With r2SCAN+D3(BJ), we obtain for Cs3AuI2 [No. 139] an effective mass of electrons of 0.57 m₀.

Calculations on LiTaTe2 [No. 194] with DFT (r2SCAN) yield a formation enthalpy of -0.64 eV/atom.

With hybrid DFT (HSE06), we obtain for Y6C3Se2S [No. 12] (under 4.5 GPa) (remark: doubtful) a calculated bandgap of 0.27 eV.

Calculations on IrCuPt4 [I422] (on the lattice of IrCuAl4) with DFT-PBEsol yield a ρλ product along [001] of 7.780 10⁻¹⁶ Ω m².

With DFT (r2SCAN), we obtain for Sn5GeS2Se2Te2 [No. 8] an effective mass of electrons of 0.14 m₀.

Calculations on ordered ZnS0.25Se0.75 [No. 156] (biaxially strained by -1.5% in the (0001) plane) with DFT-PBEsol (remark: without LO-TO splitting) yield a maximum zone-center phonon frequency (no LO-TO splitting) of 319 cm-1.

Calculations on ordered Zr0.25Ti0.75N [No. 47] with DFT (LDA) (remark: doubtful: it includes the strain energy of another functional's geometry) yield a formation enthalpy of -2.35 eV/atom.

Calculations on AuSn [No. 11] with MACE-MPA-0 (machine-learned potential) yield a formation enthalpy of -0.17 eV/atom. In the lab, AuSn (P63/mmc) shows a formation enthalpy of -30.5 kJ/mol (at 273 K, by metal solution calorimetry).